Relaxed structures from a DFT study of Sn on Te's site in Bi2Te3 (R-3m)

They can include metastable forms and reference structures, such as a clean host or a free molecule. Learned potentials proposed many of the starting structures, and made any amorphous part.

A periodic cell (Bi20SnTe29, charge +3, atomic moments summing to 0.6 μB), relaxed in r2SCAN+rVV10 with forces of up to 0.11 eV/Å left:
50
Lattice="-10.9873 3.8061 0 -2.1975 6.3435 -10.4599 -2.1975 -8.8809 -10.4599" pbc="T T T"
Bi -13.29 -0.22 -18.916
Bi -8.912 -0.01 -18.929
Te -13.183 2.433 -17.331
Te -6.668 -1.322 -17.243
Te -11.052 -1.332 -17.146
Te -8.814 2.451 -17.095
Sn -4.372 -0.396 -15.387
Te -13.207 -2.485 -14.304
Te -8.795 -2.532 -14.309
Te -10.968 1.247 -14.255
Te -8.741 5.026 -14.235
Te -6.575 1.361 -14.145
Te -13.087 5.063 -14.145
Bi -11.058 -3.84 -12.644
Bi -6.783 -3.939 -12.467
Bi -8.769 -0.057 -12.548
Bi -10.878 3.683 -12.453
Bi -13.158 7.664 -12.531
Bi -13.122 -0.054 -12.449
Bi -6.539 3.894 -12.423
Bi -4.299 0.001 -12.202
Te -8.826 -5.066 -10.558
Te -11.08 -1.251 -10.588
Te -4.455 -5.085 -10.487
Te -10.988 6.279 -10.468
Te -6.579 -1.278 -10.411
Te -13.146 2.495 -10.381
Te -8.738 2.47 -10.425
Te -4.334 2.506 -10.42
Te -6.605 6.333 -10.448
Bi -2.264 -6.422 -8.652
Bi -4.409 -2.617 -8.395
Bi -8.784 5.007 -8.404
Bi -4.42 4.958 -8.399
Bi -8.673 -2.506 -8.302
Bi -10.903 1.225 -8.328
Bi -6.54 1.213 -8.334
Bi -2.202 1.17 -8.304
Te -2.203 -4.001 -6.681
Te -8.759 -0.054 -6.57
Te -4.4 -0.117 -6.594
Te -10.98 3.708 -6.601
Te -6.609 3.753 -6.627
Te -2.253 3.761 -6.576
Te -8.77 2.527 -3.858
Te -2.168 -1.256 -3.828
Te -4.436 2.547 -3.82
Bi -6.635 1.192 -2.07
Bi -2.221 1.262 -2.11
Te -0.02 -0.054 -0.069

A periodic cell (Bi20SnTe29, charge +1, atomic moments summing to 0.6 μB), relaxed in r2SCAN+rVV10:
50
Lattice="-10.9873 3.8061 0 -2.1975 6.3435 -10.4599 -2.1975 -8.8809 -10.4599" pbc="T T T"
Bi -8.842 0.023 -18.914
Bi -13.125 0.078 -18.826
Te -10.986 -1.3 -17.107
Te -13.208 2.533 -17.085
Te -8.86 2.484 -17.123
Te -6.611 -1.271 -17.025
Sn -4.458 -2.612 -14.875
Te -13.136 -2.547 -14.261
Te -8.816 -2.496 -14.269
Te -6.585 1.329 -14.253
Te -10.99 1.315 -14.249
Te -13.177 5.134 -14.246
Bi -6.527 -3.782 -12.711
Bi -13.215 -0.06 -12.671
Bi -10.961 -3.826 -12.478
Bi -8.8 0.016 -12.505
Bi -10.983 3.864 -12.485
Bi -6.619 3.862 -12.521
Bi -13.155 7.652 -12.511
Bi -4.432 0.174 -12.446
Te -4.404 -5.063 -10.451
Te -11.066 -1.217 -10.485
Te -4.407 2.465 -10.534
Te -8.77 -5.074 -10.429
Te -6.619 -1.259 -10.437
Te -2.206 -1.236 -10.371
Te -8.798 2.533 -10.447
Te -11.012 6.326 -10.423
Te -6.556 6.294 -10.415
Te -2.214 6.316 -10.423
Bi -2.179 1.073 -8.476
Bi -2.21 -6.328 -8.422
Bi -4.449 -2.574 -8.366
Bi -8.792 -2.519 -8.409
Bi -10.976 1.224 -8.372
Bi -6.611 1.218 -8.401
Bi -8.789 5.05 -8.373
Bi -4.368 5.148 -8.204
Te -2.238 -3.86 -6.637
Te -4.422 -0.054 -6.637
Te -8.814 -0.048 -6.618
Te -11.017 3.745 -6.641
Te -6.617 3.756 -6.621
Te -2.191 4.028 -6.346
Te -6.592 -1.208 -3.807
Te -2.176 -1.209 -3.791
Te -4.393 2.537 -3.782
Te -8.742 2.579 -3.764
Bi -6.576 1.27 -2.012
Bi -2.201 1.27 -1.999

A periodic cell (Bi20SnTe29), relaxed in r2SCAN+rVV10:
50
Lattice="-10.9873 3.8061 0 -2.1975 6.3435 -10.4599 -2.1975 -8.8809 -10.4599" pbc="T T T"
Bi -8.795 0.012 -18.932
Bi -13.109 0.042 -18.816
Te -10.961 -1.344 -17.127
Te -6.638 -1.278 -17.066
Te -8.816 2.431 -17.13
Te -13.2 2.486 -17.07
Sn -4.358 -2.613 -14.726
Te -13.111 -2.597 -14.295
Te -8.793 -2.536 -14.27
Te -10.946 1.286 -14.279
Te -6.606 1.289 -14.272
Te -13.163 5.097 -14.262
Te -8.769 5.096 -14.268
Bi -13.271 -0.046 -12.831
Bi -6.512 -3.799 -12.698
Bi -4.464 0.064 -12.564
Bi -10.947 -3.845 -12.469
Bi -8.819 -0.023 -12.502
Bi -10.978 3.821 -12.489
Bi -6.603 3.825 -12.513
Bi -13.161 7.604 -12.517
Te -4.395 2.393 -10.552
Te -4.358 -5.096 -10.46
Te -8.784 2.491 -10.455
Te -8.767 -5.114 -10.437
Te -10.984 -1.298 -10.416
Te -6.588 -1.304 -10.434
Te -2.184 -1.31 -10.398
Te -10.996 6.285 -10.448
Te -6.547 6.255 -10.446
Te -2.205 6.277 -10.433
Bi -8.821 -2.543 -8.459
Bi -2.178 1.014 -8.535
Bi -2.199 -6.374 -8.432
Bi -4.445 -2.627 -8.373
Bi -10.959 1.161 -8.376
Bi -6.587 1.186 -8.406
Bi -8.778 5.023 -8.391
Bi -4.349 5.118 -8.204
Te -4.394 -0.093 -6.653
Te -11.011 3.708 -6.67
Te -2.222 -3.911 -6.64
Te -8.784 -0.094 -6.624
Te -6.61 3.724 -6.631
Te -2.186 4.084 -6.299
Te -2.166 -1.243 -3.799
Te -4.377 2.523 -3.783
Te -8.745 2.55 -3.76
Bi -6.561 1.243 -2.022
Bi -2.176 1.25 -2.011

A periodic cell (Bi20SnTe29), relaxed in r2SCAN+rVV10:
50
Lattice="-10.9873 3.8061 0 -2.1975 6.3435 -10.4599 -2.1975 -8.8809 -10.4599" pbc="T T T"
Bi -13.118 0.071 -18.868
Bi -8.81 0.059 -18.938
Te -10.99 -1.293 -17.135
Te -6.658 -1.245 -17.072
Te -13.226 2.508 -17.092
Te -8.84 2.473 -17.135
Sn -4.394 -2.661 -14.857
Te -13.136 -2.543 -14.297
Te -8.816 -2.489 -14.276
Te -10.963 1.326 -14.274
Te -6.594 1.321 -14.234
Te -13.194 5.117 -14.237
Bi -13.317 0.008 -12.845
Bi -6.519 -3.755 -12.734
Bi -10.963 -3.787 -12.475
Bi -8.828 0.023 -12.492
Bi -10.997 3.845 -12.486
Bi -6.631 3.876 -12.516
Bi -13.162 7.664 -12.525
Bi -4.456 0.165 -12.429
Te -8.773 -5.063 -10.468
Te -4.386 -5.055 -10.469
Te -4.413 2.471 -10.516
Te -6.579 6.303 -10.455
Te -11.019 -1.256 -10.425
Te -6.608 -1.265 -10.425
Te -2.197 -1.254 -10.38
Te -8.802 2.528 -10.447
Te -11.015 6.33 -10.441
Te -2.233 6.32 -10.447
Bi -8.86 -2.517 -8.463
Bi -2.181 1.08 -8.466
Bi -2.221 -6.33 -8.429
Bi -4.459 -2.584 -8.372
Bi -10.984 1.203 -8.372
Bi -6.621 1.208 -8.393
Bi -8.793 5.073 -8.386
Bi -4.389 5.162 -8.238
Te -2.238 -3.876 -6.634
Te -8.819 -0.072 -6.619
Te -4.422 -0.06 -6.638
Te -11.012 3.741 -6.646
Te -6.627 3.764 -6.633
Te -2.209 4.003 -6.417
Te -6.596 -1.215 -3.809
Te -2.186 -1.204 -3.794
Te -8.762 2.598 -3.775
Te -4.396 2.559 -3.801
Bi -6.587 1.285 -2.032
Bi -2.197 1.3 -2.018

A periodic cell (Bi38SnTe56, charge +2), relaxed in r2SCAN+rVV10:
95
Lattice="-4.3949 10.1496 -10.4599 -15.3822 3.8061 0 -4.3949 12.687 10.4599" pbc="T T T"
Te -4.419 10.147 -10.431
Bi -8.947 12.733 -8.531
Bi -13.224 12.686 -8.399
Bi -17.592 12.793 -8.422
Te -8.815 15.239 -6.751
Te -17.498 15.29 -6.761
Te -15.412 11.444 -6.669
Te -11.01 11.412 -6.741
Te -6.534 11.38 -6.667
Te -13.203 15.234 -6.747
Te -4.382 7.744 -6.61
Sn -4.63 10.075 -4.843
Te -6.634 6.269 -3.803
Te -8.856 10.134 -3.802
Te -11.028 6.351 -3.721
Te -17.575 10.143 -3.709
Te -13.161 10.143 -3.725
Te -15.391 13.965 -3.704
Te -10.941 13.985 -3.739
Te -6.575 13.993 -3.691
Te -17.583 17.812 -3.71
Te -13.186 17.78 -3.715
Te -8.822 17.805 -3.721
Bi -6.453 8.912 -2.56
Bi -15.35 8.832 -2.075
Bi -8.73 12.608 -2.058
Bi -13.113 12.717 -2.078
Bi -13.195 5.062 -2.008
Bi -8.849 5.129 -2.043
Bi -4.358 5.093 -2.012
Bi -10.982 8.878 -1.969
Bi -15.371 16.51 -2.018
Bi -10.992 16.501 -2.027
Bi -6.613 16.593 -2.037
Bi -13.164 20.3 -2.001
Bi -8.785 20.336 -2.003
Bi -17.521 20.369 -2.034
Bi -17.403 12.604 -1.868
Bi -19.739 16.72 -1.915
Te -15.402 11.428 -0.069
Te -10.988 3.796 0.011
Te -2.21 3.801 -0.005
Te -13.2 7.622 -0.001
Te -8.762 7.632 -0.041
Te -4.435 7.626 -0.042
Te -11.01 11.432 -0.016
Te -6.596 11.392 -0.034
Te -17.577 15.221 0.007
Te -13.203 15.214 -0.009
Te -8.801 15.237 0.039
Te -19.785 18.999 -0.049
Te -15.406 19.03 0.011
Te -10.996 19.034 0.042
Te -21.994 22.832 0.026
Te -17.599 22.816 0.018
Te -6.594 3.792 0.059
Te -13.178 22.831 0.059
Bi -10.883 6.38 1.868
Bi -15.338 6.363 2.045
Bi -4.415 10.118 2.004
Bi -17.674 10.155 1.956
Bi -8.783 10.165 1.988
Bi -6.613 13.83 1.992
Bi -11.068 13.912 2.033
Bi -8.819 17.567 1.959
Bi -13.216 17.743 2.007
Bi -15.435 21.532 2.047
Bi -11.035 21.541 2.028
Bi -6.607 6.38 2.051
Bi -13.13 10.079 2.135
Bi -15.432 13.959 2.055
Bi -17.595 17.728 2.067
Bi -19.843 21.65 2.14
Te -10.942 8.844 3.731
Te -15.419 8.901 3.709
Te -6.614 8.902 3.728
Te -17.609 12.665 3.712
Te -13.221 12.659 3.747
Te -8.817 12.659 3.715
Te -19.79 16.443 3.724
Te -11.018 16.441 3.712
Te -6.616 16.424 3.712
Te -15.394 16.47 3.747
Te -13.213 20.264 3.73
Te -17.62 20.275 3.751
Te -15.388 11.444 6.731
Te -10.96 11.448 6.736
Te -19.786 18.987 6.728
Te -6.61 11.422 6.754
Te -17.583 15.224 6.755
Te -13.179 15.233 6.776
Te -8.803 15.227 6.757
Bi -15.372 13.944 8.448
Bi -6.607 13.961 8.448
Bi -10.986 13.967 8.454

A periodic cell (Bi38SnTe56, charge -1, atomic moments summing to 0.6 μB), relaxed in r2SCAN+rVV10:
95
Lattice="-4.3949 10.1496 -10.4599 -15.3822 3.8061 0 -4.3949 12.687 10.4599" pbc="T T T"
Te -4.403 10.153 -10.451
Bi -17.575 12.691 -8.402
Bi -13.229 12.697 -8.418
Bi -8.814 12.691 -8.413
Te -8.796 15.234 -6.753
Te -4.398 7.65 -6.683
Te -15.381 11.404 -6.736
Te -11.006 11.421 -6.737
Te -6.573 11.414 -6.699
Te -17.594 15.218 -6.701
Te -13.161 15.241 -6.747
Sn -4.389 10.167 -4.11
Te -6.609 6.311 -3.772
Te -17.574 10.122 -3.781
Te -8.842 10.193 -3.77
Te -15.35 13.989 -3.779
Te -6.631 14.007 -3.777
Te -17.55 17.813 -3.774
Te -10.989 6.357 -3.712
Te -13.182 10.166 -3.717
Te -10.99 13.978 -3.709
Te -13.189 17.786 -3.72
Te -8.789 17.785 -3.721
Bi -6.504 8.938 -2.336
Bi -17.648 12.741 -2.314
Bi -19.766 16.426 -2.322
Bi -13.18 5.094 -2.02
Bi -8.778 5.081 -2.009
Bi -4.378 5.1 -2.018
Bi -15.371 8.906 -2.016
Bi -10.975 8.894 -2.017
Bi -13.188 12.702 -2.021
Bi -8.767 12.705 -2.012
Bi -15.39 16.499 -2.021
Bi -10.984 16.52 -2.031
Bi -6.577 16.512 -2.017
Bi -17.58 20.319 -2.017
Bi -13.17 20.316 -2.02
Bi -8.775 20.316 -2.018
Te -10.999 3.807 0.005
Te -6.58 3.797 -0.005
Te -2.207 3.803 -0.007
Te -13.195 7.614 0.001
Te -8.816 7.602 0.019
Te -4.401 7.625 -0.035
Te -15.378 11.421 0.001
Te -10.985 11.434 -0.006
Te -6.593 11.42 -0.03
Te -17.6 15.226 -0.039
Te -13.189 15.237 -0.006
Te -8.8 15.253 0.009
Te -19.781 19.05 -0.002
Te -15.383 19.035 -0.005
Te -10.986 19.045 0.013
Te -21.984 22.846 0.005
Te -17.578 22.85 0.001
Te -13.18 22.845 0.004
Bi -15.377 6.351 2.049
Bi -10.935 6.41 2.014
Bi -6.579 6.364 1.97
Bi -4.425 10.138 1.984
Bi -17.622 10.17 1.97
Bi -13.259 10.178 1.991
Bi -8.789 10.161 1.991
Bi -11.02 13.934 2.045
Bi -6.607 13.905 1.964
Bi -15.445 13.957 1.965
Bi -17.617 17.712 1.966
Bi -13.215 17.755 2.029
Bi -19.795 21.494 1.985
Bi -15.419 21.559 2.033
Bi -10.996 21.572 2.043
Bi -8.796 17.745 2.059
Te -15.404 8.89 3.715
Te -10.981 8.908 3.708
Te -6.589 8.873 3.699
Te -17.598 12.685 3.696
Te -13.215 12.692 3.713
Te -8.786 12.68 3.715
Te -19.79 16.473 3.697
Te -15.408 16.476 3.702
Te -10.999 16.481 3.727
Te -6.596 16.457 3.711
Te -17.588 20.27 3.705
Te -13.201 20.292 3.726
Te -15.384 11.441 6.738
Te -10.984 11.424 6.737
Te -6.589 11.429 6.732
Te -17.578 15.242 6.738
Te -13.183 15.237 6.743
Te -8.785 15.24 6.734
Te -19.774 19.053 6.736
Bi -15.371 13.978 8.446
Bi -10.963 13.958 8.43
Bi -6.577 13.966 8.434

A periodic cell (Bi38SnTe56, charge +1, atomic moments summing to 0.6 μB), relaxed in r2SCAN+rVV10:
95
Lattice="-4.3949 10.1496 -10.4599 -15.3822 3.8061 0 -4.3949 12.687 10.4599" pbc="T T T"
Te -19.77 13.953 -10.418
Bi -6.623 8.918 -8.379
Bi -13.171 12.722 -8.42
Bi -8.811 12.7 -8.397
Bi -17.572 12.764 -8.398
Te -15.362 11.448 -6.673
Te -10.994 11.421 -6.717
Te -6.574 11.447 -6.67
Te -13.14 15.233 -6.746
Te -8.778 15.236 -6.737
Te -17.585 15.253 -6.671
Te -4.377 7.747 -6.57
Sn -4.372 9.819 -4.473
Te -6.622 6.298 -3.755
Te -17.557 10.082 -3.785
Te -8.855 10.17 -3.791
Te -15.299 13.986 -3.776
Te -10.988 6.345 -3.699
Te -13.176 10.157 -3.704
Te -10.982 13.983 -3.694
Te -6.576 14.014 -3.687
Te -17.579 17.787 -3.691
Te -13.172 17.777 -3.704
Te -8.805 17.808 -3.715
Bi -6.509 8.924 -2.365
Bi -17.618 12.728 -2.399
Bi -8.77 12.64 -2.069
Bi -13.182 5.075 -2.015
Bi -8.789 5.066 -1.992
Bi -4.362 5.109 -1.999
Bi -15.359 8.895 -1.996
Bi -11 8.868 -2.002
Bi -13.167 12.688 -1.992
Bi -15.375 16.509 -2.005
Bi -10.991 16.519 -2.008
Bi -6.603 16.586 -2.044
Bi -13.135 20.305 -1.991
Bi -8.762 20.331 -1.988
Bi -17.506 20.36 -2.042
Bi -19.762 16.726 -1.851
Te -10.996 3.791 0.029
Te -6.576 3.796 0.017
Te -2.202 3.799 0.004
Te -13.184 7.602 0.001
Te -8.782 7.612 0.006
Te -4.389 7.631 -0.04
Te -15.385 11.433 -0.005
Te -10.959 11.421 0.009
Te -6.589 11.381 -0.032
Te -17.58 15.193 -0.029
Te -13.172 15.226 0.021
Te -19.774 19.023 -0.027
Te -15.373 19.027 0.014
Te -17.583 22.814 0.017
Te -13.166 22.827 0.041
Te -8.776 15.251 0.063
Te -10.965 19.051 0.063
Te -21.969 22.85 0.056
Bi -10.893 6.407 1.99
Bi -6.54 6.377 1.983
Bi -4.411 10.112 2.005
Bi -17.616 10.165 1.975
Bi -13.269 10.163 1.965
Bi -6.59 13.838 2.04
Bi -15.418 13.937 2.021
Bi -8.789 17.572 1.985
Bi -17.564 17.69 2.024
Bi -13.185 17.749 2.043
Bi -15.408 21.554 2.05
Bi -15.391 6.364 2.06
Bi -8.812 10.141 2.06
Bi -11.041 13.898 2.058
Bi -19.782 21.647 2.151
Te -15.398 8.895 3.714
Te -10.995 8.88 3.716
Te -6.575 8.861 3.73
Te -17.589 12.668 3.715
Te -13.217 12.652 3.733
Te -19.752 16.436 3.732
Te -10.982 16.442 3.739
Te -6.576 16.408 3.727
Te -15.382 16.471 3.739
Te -17.577 20.258 3.74
Te -13.197 20.288 3.75
Te -8.788 12.657 3.758
Te -15.372 11.449 6.737
Te -10.937 11.44 6.741
Te -6.572 11.421 6.758
Te -17.57 15.228 6.751
Te -13.169 15.224 6.768
Te -8.777 15.237 6.766
Te -19.769 19.041 6.754
Bi -6.568 13.967 8.446
Bi -15.364 13.962 8.458
Bi -10.95 13.971 8.462

A periodic cell (Bi38SnTe56, charge +3, atomic moments summing to 0.7 μB), relaxed in r2SCAN+rVV10:
95
Lattice="-4.3949 10.1496 -10.4599 -15.3822 3.8061 0 -4.3949 12.687 10.4599" pbc="T T T"
Te -4.399 10.155 -10.439
Bi -8.972 12.748 -8.562
Bi -17.586 12.731 -8.469
Bi -13.22 12.677 -8.389
Te -4.407 7.678 -6.673
Te -15.411 11.432 -6.675
Te -10.997 11.419 -6.737
Te -6.58 11.395 -6.717
Te -17.576 15.235 -6.682
Te -13.201 15.23 -6.729
Te -8.803 15.207 -6.723
Sn -4.501 10.138 -5.108
Te -6.583 6.349 -3.726
Te -11.015 6.368 -3.723
Te -8.773 10.141 -3.73
Te -17.571 10.16 -3.7
Te -13.163 10.158 -3.726
Te -15.384 13.95 -3.676
Te -10.944 13.967 -3.727
Te -6.566 13.986 -3.666
Te -17.596 17.789 -3.674
Te -13.181 17.758 -3.707
Te -8.808 17.796 -3.717
Bi -6.409 8.943 -2.227
Bi -8.832 5.118 -2.093
Bi -15.349 8.84 -2.06
Bi -13.201 5.054 -2.014
Bi -4.362 5.094 -2.02
Bi -10.988 8.91 -2.017
Bi -8.739 12.619 -2.041
Bi -13.108 12.714 -2.037
Bi -15.369 16.503 -1.997
Bi -10.982 16.486 -2.025
Bi -6.601 16.567 -2.044
Bi -13.166 20.29 -2.02
Bi -8.779 20.331 -2.02
Bi -17.518 20.356 -2.024
Bi -17.396 12.601 -1.847
Bi -19.742 16.715 -1.838
Te -10.993 3.795 0.027
Te -6.618 3.811 0.044
Te -2.188 3.803 0.023
Te -13.2 7.62 0.012
Te -8.752 7.635 -0.007
Te -4.427 7.614 0.007
Te -15.403 11.434 -0.042
Te -10.999 11.418 0.014
Te -6.59 11.379 0.009
Te -17.571 15.221 0.047
Te -13.184 15.217 0.016
Te -19.771 19.007 -0.013
Te -15.384 19.03 0.021
Te -10.984 19.029 0.032
Te -17.591 22.827 0.022
Te -13.186 22.833 0.028
Te -21.982 22.857 0.046
Te -8.78 15.22 0.061
Bi -10.818 6.411 1.876
Bi -8.811 17.557 1.939
Bi -15.373 6.377 1.988
Bi -17.626 10.14 2.045
Bi -8.76 10.195 2.049
Bi -13.199 17.743 2.038
Bi -15.425 21.545 2.048
Bi -11.062 21.528 1.975
Bi -6.573 6.377 2.086
Bi -13.125 10.086 2.138
Bi -4.392 10.126 2.054
Bi -11.042 13.917 2.062
Bi -6.582 13.875 2.082
Bi -15.4 13.965 2.085
Bi -17.564 17.741 2.085
Bi -19.806 21.641 2.14
Te -10.948 8.841 3.746
Te -15.405 8.875 3.736
Te -6.598 16.439 3.735
Te -10.988 16.456 3.733
Te -13.196 20.279 3.731
Te -6.604 8.894 3.768
Te -17.579 12.666 3.752
Te -13.198 12.654 3.773
Te -8.797 12.677 3.77
Te -19.75 16.45 3.769
Te -15.373 16.481 3.775
Te -17.591 20.292 3.766
Te -15.38 11.439 6.745
Te -10.965 11.441 6.729
Te -6.597 11.428 6.746
Te -17.575 15.229 6.744
Te -13.187 15.238 6.75
Te -19.776 19.008 6.729
Te -8.795 15.238 6.755
Bi -10.99 13.971 8.428
Bi -6.596 13.96 8.438
Bi -15.374 13.949 8.453

A periodic cell (Bi38SnTe56, charge -2), relaxed in r2SCAN+rVV10:
95
Lattice="-4.3949 10.1496 -10.4599 -15.3822 3.8061 0 -4.3949 12.687 10.4599" pbc="T T T"
Te -4.404 10.147 -10.437
Bi -17.551 12.702 -8.373
Bi -13.209 12.694 -8.389
Bi -8.787 12.691 -8.393
Te -4.4 7.618 -6.651
Te -15.38 11.414 -6.688
Te -10.997 11.429 -6.69
Te -17.567 15.243 -6.671
Te -13.165 15.249 -6.708
Te -8.796 15.243 -6.718
Te -6.591 11.419 -6.65
Sn -4.401 10.16 -4.23
Te -6.586 6.327 -3.783
Te -17.581 10.137 -3.791
Te -8.803 10.163 -3.786
Te -15.377 13.975 -3.798
Te -6.615 13.968 -3.787
Te -17.567 17.772 -3.793
Te -13.185 17.767 -3.75
Te -10.985 6.342 -3.742
Te -13.178 10.152 -3.748
Te -10.998 13.959 -3.742
Te -8.778 17.762 -3.74
Bi -6.443 8.974 -2.298
Bi -17.733 12.78 -2.308
Bi -19.786 16.328 -2.301
Bi -13.178 5.091 -2.019
Bi -8.759 5.099 -2.015
Bi -4.384 5.096 -2.031
Bi -15.385 8.913 -2.029
Bi -10.955 8.886 -2.024
Bi -13.217 12.691 -2.038
Bi -8.778 12.692 -2.03
Bi -15.411 16.484 -2.044
Bi -10.993 16.501 -2.039
Bi -6.58 16.483 -2.02
Bi -17.594 20.281 -2.029
Bi -13.178 20.3 -2.027
Bi -8.778 20.302 -2.013
Te -11.001 3.808 0.017
Te -6.59 3.804 -0.003
Te -2.2 3.803 0.004
Te -13.199 7.609 0.013
Te -8.798 7.611 0.009
Te -4.392 7.621 -0.017
Te -15.378 11.418 0.014
Te -10.989 11.422 -0.001
Te -6.59 11.414 -0.018
Te -17.586 15.227 -0.009
Te -13.189 15.233 0.001
Te -8.797 15.221 0.001
Te -19.778 19.04 0.02
Te -15.38 19.032 0.008
Te -10.987 19.036 0.019
Te -21.98 22.848 0.018
Te -17.578 22.843 0.014
Te -13.183 22.834 0.016
Bi -10.933 6.414 2.023
Bi -6.584 6.369 1.99
Bi -4.421 10.142 2.006
Bi -17.612 10.174 1.99
Bi -13.252 10.19 2.007
Bi -8.795 10.151 2.005
Bi -6.599 13.911 1.987
Bi -15.431 13.957 1.987
Bi -17.606 17.722 1.995
Bi -19.786 21.482 2.002
Bi -15.354 6.353 2.085
Bi -11.007 13.939 2.059
Bi -13.2 17.751 2.056
Bi -8.779 17.759 2.071
Bi -15.404 21.561 2.061
Bi -10.98 21.569 2.075
Te -10.983 8.911 3.748
Te -6.592 8.884 3.742
Te -17.598 12.692 3.738
Te -19.789 16.481 3.742
Te -15.404 16.483 3.748
Te -15.402 8.9 3.762
Te -13.208 12.698 3.761
Te -8.786 12.681 3.75
Te -10.993 16.482 3.769
Te -6.599 16.464 3.757
Te -17.589 20.284 3.762
Te -13.201 20.294 3.776
Te -15.381 11.422 6.718
Te -10.989 11.407 6.715
Te -6.583 11.416 6.715
Te -17.575 15.227 6.721
Te -13.179 15.229 6.721
Te -8.784 15.22 6.716
Te -19.776 19.04 6.717
Bi -10.978 13.949 8.432
Bi -15.369 13.972 8.448
Bi -6.583 13.958 8.439

A periodic cell (Bi38SnTe56), relaxed in r2SCAN+rVV10:
95
Lattice="-4.3949 10.1496 -10.4599 -15.3822 3.8061 0 -4.3949 12.687 10.4599" pbc="T T T"
Te -19.77 13.962 -10.413
Bi -13.215 12.71 -8.363
Bi -8.818 12.711 -8.37
Bi -17.588 12.674 -8.343
Te -15.379 11.415 -6.667
Te -10.988 11.433 -6.67
Te -13.135 15.257 -6.68
Te -8.77 15.254 -6.697
Te -4.406 7.659 -6.604
Te -6.559 11.399 -6.618
Te -17.699 15.168 -6.556
Sn -4.292 10.219 -4.106
Te -6.609 6.291 -3.778
Te -17.55 10.103 -3.785
Te -8.836 10.168 -3.781
Te -15.304 13.986 -3.797
Te -6.617 14.006 -3.774
Te -17.528 17.834 -3.787
Te -10.986 6.335 -3.714
Te -13.171 10.146 -3.725
Te -10.963 13.965 -3.716
Te -13.173 17.779 -3.726
Te -8.777 17.776 -3.724
Bi -6.523 8.921 -2.382
Bi -17.562 12.719 -2.326
Bi -19.741 16.486 -2.311
Bi -13.195 5.075 -1.993
Bi -8.812 5.06 -1.999
Bi -4.375 5.088 -1.984
Bi -15.361 8.882 -1.994
Bi -11.003 8.875 -2
Bi -13.154 12.693 -2.013
Bi -8.76 12.694 -1.98
Bi -15.376 16.504 -2.005
Bi -10.979 16.508 -2.018
Bi -6.586 16.514 -1.993
Bi -17.577 20.34 -2.005
Bi -13.164 20.307 -1.995
Bi -8.782 20.308 -1.997
Te -10.987 3.81 0.05
Te -6.557 3.808 0.042
Te -2.197 3.81 0.021
Te -13.179 7.612 0.036
Te -4.396 7.634 -0.013
Te -15.365 11.424 0.019
Te -10.973 11.433 0.013
Te -6.584 11.415 0.002
Te -17.585 15.223 -0.015
Te -13.179 15.237 0.005
Te -8.79 15.235 0.025
Te -19.773 19.043 0.025
Te -15.371 19.039 0.021
Te -10.974 19.038 0.039
Te -21.982 22.847 0.047
Te -13.171 22.847 0.042
Te -17.574 22.852 0.042
Te -8.811 7.604 0.062
Bi -6.529 6.391 2.015
Bi -17.597 10.194 1.983
Bi -8.748 10.188 2.038
Bi -4.381 10.156 2.022
Bi -6.576 13.909 1.991
Bi -15.421 13.971 1.99
Bi -17.588 17.724 1.998
Bi -19.779 21.503 2.036
Bi -15.393 6.346 2.114
Bi -10.887 6.426 2.084
Bi -13.228 10.177 2.055
Bi -11.002 13.938 2.088
Bi -8.777 17.725 2.113
Bi -13.196 17.76 2.06
Bi -15.406 21.565 2.074
Bi -10.995 21.561 2.071
Te -17.578 12.699 3.746
Te -19.771 16.489 3.748
Te -15.401 8.907 3.773
Te -10.963 8.924 3.778
Te -6.569 8.903 3.761
Te -13.205 12.706 3.773
Te -8.774 12.7 3.772
Te -15.391 16.492 3.751
Te -10.997 16.491 3.792
Te -6.588 16.469 3.781
Te -17.58 20.278 3.765
Te -13.191 20.294 3.782
Te -15.382 11.44 6.742
Te -10.975 11.429 6.74
Te -6.579 11.423 6.738
Te -17.574 15.23 6.742
Te -13.185 15.226 6.748
Te -8.783 15.227 6.749
Te -19.762 19.033 6.739
Bi -15.388 13.969 8.477
Bi -10.975 13.955 8.457
Bi -6.586 13.954 8.459
